Simulation summary

1. hexagonal CsIrTe2 (P63/mmc): PBEsol (remark: doubtful) mean electronic relative permittivity 13.05, long-wavelength refractive index (mean over directions) 3.613
2. MgAl2Se4 (I-42m), +1.5% biaxial strain in the (001) plane: r2SCAN lowest optical phonon at the zone centre (negative if imaginary) 95.61 cm⁻¹, mean electronic relative permittivity 4.942, long-wavelength refractive index (mean over directions) 2.223, birefringence (extraordinary less ordinary index) -0.082
3. Mg2ScPd2 (C2/m): PET-MAD-S 1.6 (machine-learned potential) bulk modulus 80 GPa
4. tetragonal CdGa2Se4 (P-42m): HSE06 (remark: without LO-TO splitting) highest zone-center phonon 272 cm⁻¹; vs observed: CdGa2Se4 (I-4): highest zone-centre phonon 257 cm⁻¹ (single crystal, room-temperature Raman)
5. monoclinic RhScBr6 (C2), keeping the RhAlBr6 lattice: HSE06+D3 mean distance to the nearest neighbour 2.498 Å, mean distance from the Sc site to its 6 nearest neighbours 2.621 Å
6. tetragonal Ge5Si (I-4m2): PBEsol (remark: without LO-TO splitting) highest zone-center phonon 390 cm⁻¹
7. orthorhombic ordered Ba0.5Sr0.5CaSn (Pmn21): HLE17 calculated smallest direct gap 0.646 eV
8. orthorhombic WTiSi2 (Imm2): PBEsol+DMFT largest lasting moment of a d shell in the paramagnet 0.071 μB, largest instantaneous moment of a d shell 1.613 μB, mass enhancement of the quasiparticles 1.080
9. monoclinic Tl2SnMg2Te4 (C2/m): HSE06 calculated smallest direct gap 1.590 eV
10. InGa2S2Se (Cm): rVV10 formation energy -0.6 eV per atom
11. monoclinic Ta2Al3 (C2/m): SevenNet-l3i5 (machine-learned potential) (remark: doubtful: it relaxed to a cell whose proportions differ from the given one's by over 8%) formation energy -0.3 eV per atom; vs observed: Ta2Al3 (phase not stated): formation enthalpy -94.6 kJ/mol (298 K, Knudsen effusion mass spectrometry)
12. LiRhTe2 (P-3m1): optB86b-vdW volume 21 Å³ per atom
13. tetragonal Mn4Fe2AlPb (I4/mmm): r2SCAN density of states within about 0.4 eV of the Fermi level 0.701 states/eV per atom, spin polarisation near the Fermi level -42.10 %, largest spin moment on one atom 3.697 μB
14. trigonal B3AlP2Sb2 (P3m1): MACE-MPA-0 (machine-learned potential) bulk modulus 96 GPa
15. cubic ordered MgZn0.75Cd0.25In (P-43m): vdW-DF-cx (remark: doubtful: it includes the strain energy of another functional's geometry) formation energy 0.0 eV per atom
16. Cd2MgSTe2 (Imm2): LAK (remark: doubtful: it includes the strain energy of another functional's geometry) formation energy -0.9 eV per atom